DFT results

SnIn3Sr2 [Cm] by HSE06 hybrid DFT → formation energy from the elements -0.5 eV per atom
half-Heusler PtHfGe [F-43m], biaxial ε_∥ = +1.6%, (111) plane by HSE06 hybrid DFT → theoretical lowest direct band-gap energy E_dir 1.696 eV
Ir2Zr [Cmmm], using the TiIr2 cell parameters by r2SCAN+rVV10 → D(E) averaged from about 0.2 eV below to about 0.2 eV above E_F 0.487 states/eV per atom
delafossite CuGaO2 [R-3m], at 2.5 GPa by HSE06 hybrid DFT → theoretical E_g 2.5 eV [lab value: CuGaO2 (R-3m) at ambient pressure: band gap 2.55 eV (powder, optical absorption)]
AlAu3 [P4/mmm] by DFT (PBEsol) → theoretical E_g 0.0 eV
VGaO4 [I-4], at 4 gigapascals by HSE06 hybrid DFT → lowest zone-centre optic mode frequency (negative when imaginary) 136.1 cm^-1
Ta4Ge3P [C2] by DFT-LDA (remark: doubtful: it includes the strain energy of another functional's geometry) → formation energy from the elements -0.3 eV per atom
Ta3Mo2Rh [P4/mmm] by r2SCAN meta-GGA → cell volume per atom 16 A^3/atom
Ni2PtZnN [P4/mmm] by rev-vdW-DF2+SOC → D(E) averaged from about 0.4 eV below to about 0.4 eV above E_F 0.696 states/eV per atom
BaCaMo2O8 [I-4] by DFT (PBEsol) → formation energy from the elements -2.6 eV per atom
Zr3CN2 [Cm] by DFT (PBEsol) → cell volume per atom 12 A^3/atom
In3Pd2 [P-3m1], -2% [11-20] uniaxial strain by HSE06 hybrid DFT → theoretical E_g 0.0 eV
InCu4Mn [F-43m] by DFT-LDA → magnetization M 0.7 μB per atom
Al2InN3 [P-3m1], +2% [1-100] uniaxial strain by HSE06 hybrid DFT → theoretical E_g 3.7 eV
KNaH2 [R3m] by WC → hole eff. mass (directional harmonic avg.) 1.260 mₑ
Pb3SeTe2 [Immm], biaxial ε_∥ = +2%, (001) plane by BEEF-vdW → theoretical E_g 0.7 eV
Pb2Sn4Te3Se3 [C2/m] by r2SCAN meta-GGA → average bond length from Te to its 6 closest atoms 3.182 Å, average bond length from Se to its 6 closest atoms 3.081 Å
chalcopyrite CdGeP2 [I-42d], uniaxially strained by -1.5% along [001], zero transverse strain by DFT (PBEsol) → lowest zone-centre optic mode frequency (negative when imaginary) 58.10 cm^-1
Al4Co5Ge [P4/mmm] by DFT (PBEsol) → cell volume per atom 11 A^3/atom
W2GaAlY2O12 [P-3] by HSE06 hybrid DFT → theoretical lowest direct band-gap energy E_dir 4.907 eV
Hf2SrBaO6 [R3] by SCAN+rVV10 → cell volume per atom 15 A^3/atom
B2 CoSi, biaxial ε_∥ = -0.75%, (001) plane by HSE06 hybrid DFT → magnetization M 0.5 μB per atom
Zr2CuPdAl2 [C2/m] by SevenNet-0 (machine-learned potential) → lowest zone-centre optic mode frequency (negative when imaginary) 69.46 cm^-1
Au3TaSeTe3 [R3m] by vdW-DF3-opt1 → cell volume per atom 29 A^3/atom
Sr4OSe3 [P4/mmm] by r2SCAN+D3(BJ) → lowest zone-centre optic mode frequency (negative when imaginary) -132.4 cm^-1, ⟨ε_∞⟩ 4.553, mean long-wavelength refractive index 2.134, birefringence n_∥ − n_⊥ relative to the optic axis -0.013
Al2Ru3Si [Cmmm] by r2SCAN meta-GGA → lowest zone-centre optic mode frequency (negative when imaginary) 140.5 cm^-1
ZrCdO3 [Pnma] by HSE03 → theoretical lowest direct band-gap energy E_dir 3.916 eV
NiCo2In3 [P4/mmm] by DFT (PBEsol) (remark: without LO-TO splitting) → highest Γ-point phonon frequency 201 cm^-1
Ti2CAs [R-3m] by DFT-LDA (remark: doubtful) → ω_p ∥ c 1.748 eV, out-of-plane (c-axis) ρλ product 49.31 10⁻¹⁶ Ω m²
2H-CuScO2, +2.25% [0001]/[11-20] shear strain by rigid-ion Morse (force field) → total energy per atom referenced to zero strain -0.186 meV/atom, shear stress τ -0.205 GPa
InCuTi4C2 [P-6m2] by DFT (PBEsol) → lowest zone-centre optic mode frequency (negative when imaginary) 48.80 cm^-1
ZnSiO3 ilmenite by r2SCAN+D3(BJ) → static relative permittivity 12